Calculated properties

At the HSE level, Ir₃Co₂ (space group Cmmm) shows a magnetic moment per atom of 0.86 μ_B/atom. According to optB88-vdW, Zn₂AlPN₄ (space group I4̄) has a volume per atom of 10.7 A^3/atom. According to DFT-LDA, Fe₂NiSn₃ (space group Cmmm) has a magnetic moment per atom of 0.35 μ_B/atom. According to vdW-DF2, IrSi4O10 (space group P4/ncc) has a calculated E_g of 0.70 eV. At the r²SCAN level, AgCd₂SbSe₄ (space group Cm) shows a calculated E_g of 1.27 eV. At the GGA-PBEsol level, PdAu₂ (space group Cmmm) shows a volume per atom of 16.1 A^3/atom. According to rev-vdW-DF2, TeAsCl (space group P3m1) has a harmonic mean of the directional hole effective masses of 0.732 m_0, a Hill-averaged shear modulus G_H of 19.25 GPa, a Hill Young's modulus E_H of 48.04 GPa, a single-crystal elastic constant C11 of 78.71 GPa and a single-crystal elastic constant C12 of 19.34 GPa. At the optB86b-vdW level, RbCoF₃ (space group P4/mmm) shows a volume per atom of 13.8 A^3/atom. According to MS0, PbSi₅CGe₅ (space group P3m1) has a DOS near E_F (about ±0.4 eV) of 0.134 states/eV per atom. According to GGA-PBEsol, Sr₃AsClBr₂ (space group P4/mmm) (+1% biaxial strain in the (001) plane, other dimensions held) has an electron effective mass of 0.38 m_0. According to mBEEF, UPd₂Si₂ (space group I4/mmm) has a calculated E_g of 0.00 eV. Experimentally, UPd2Si2 (I4/mmm) has a band gap of 0 eV (ThCr2Si2 type, a metal, no gap). At the GGA-PBEsol level, InGaS₃ (space group P6₁) (at 1.5 GPa) shows a calculated E_g of 2.13 eV. As measured, InGaS3 (P61) at ambient pressure has a band gap of 2.73 eV (imaging spectroscopic ellipsometry). According to LDA+SOC, VMn₂Ge (space group P4/mmm) (+2.4% biaxial strain in the (100) plane) has a DOS near E_F (about ±0.2 eV) of 0.908 states/eV per atom, a maximum local spin moment of 0.588 Bohr magnetons and a maximum absolute local orbital moment of 0.010 Bohr magnetons. According to HSE, Sr₂CoO₂ClI (space group I4mm) (remark: doubtful: it includes the strain energy of another functional's geometry) has an E_form of -2.26 eV per atom. At the B3PW91 level, LiBa₄Bi₃O₁₂ (space group Im3̄m) (-2% uniaxial strain along [111]) shows a calculated direct gap E_g,dir of 2.394 eV. According to HSE, Sr2GeO2S2 (space group C2/m) has a calculated E_g of 3.36 eV. At the HISS level, ScNb3C2P2 (space group P3m1) (+0.5% uniaxial strain along [1-100]) shows a calculated E_g of 0.00 eV. According to GGA-PBEsol, V₂GaS₄ (space group I4₁/amd) has a magnetic moment per atom of 0.00 μ_B/atom. At the HSE level, Zn2SnGeP4 (space group C2) (I-4 order) shows an a-axis lattice constant of 7.875 Å, a unit-cell edge length b of 11.04 Å, a lattice constant c of 5.566 Å, a mass per unit volume of 4.328 g cm⁻³ and a mean nearest-neighbour (NN) spacing of 2.372 Å. According to MACE-MPA-0 (machine-learned potential), Ga5AsSe4 (space group Immm) (remark: without LO-TO splitting) has a highest Γ-point phonon frequency of 141 cm⁻¹. At the r²SCAN level, Nb₂Ti₃V₄ (space group P3̄m1) (+2% biaxial strain in the (0001) plane, other dimensions held) shows a calculated E_g of 0.00 eV. At the PET-OMat-S (machine-learned potential) level, Cu₃Co₄Ni₅ (space group Pmm2) shows an incompressibility of 185 GPa. At the vdW-DF2 level, C16H2Br2F10N4 (space group P-1) (at 2 GPa) shows a volume per atom of 11.4 A^3/atom. In experiments on C16H2Br2F10N4 (P-1) at ambient pressure, the volume is 12.45 Å³/atom (100 K, diffraction). At the HSE level, Ni₈Sb₂P (space group C2/m) shows a DOS near E_F (about ±0.4 eV) of 0.316 states/eV per atom. According to r²SCAN, BaSrCuAsO (space group P1̄) (remark: doubtful: a label or description may not fit the structure that was computed) has a relative energy vs. the Pm ordering with 57% heteroatomic pairs of 4.907 meV per atom. At the GGA-PBEsol level, brownmillerite Ba₂In₂O₅ (-0.5% biaxial strain in the (001) plane) shows a volume per atom of 16.8 A^3/atom. In the lab, unstrained Ba2In2O5 (Ima2) shows a volume of 16.97 Å³/atom (diffraction). According to GGA-PBEsol, TiGeO₄ (space group P2₁/c) has an electron effective mass of 1.21 m_0. According to HSE06+D3, Hf2TiS4Se2 (space group Cm) has a calculated direct gap E_g,dir of 1.130 eV. According to r²SCAN, KLu₂NbO₆ (space group P2₁/c) has an electron effective mass of 1.39 m_0. According to DFT-LDA, PtLi₇ (space group Fm3̄m) (+3% biaxial strain in the (001) plane) has a ΔE vs. the undeformed cell of 1.187 meV per atom and an average of the two in-plane principal stresses (tension taken as positive) of 0.407 GPa. At the PET-OMat-S (machine-learned potential) level, LaCuAg3Si2 (space group Amm2) shows an E_form of -0.31 eV per atom. At the DD-r2SCANH level, C4H5BrIN3 (space group P-1) shows a calculated E_g of 4.31 eV.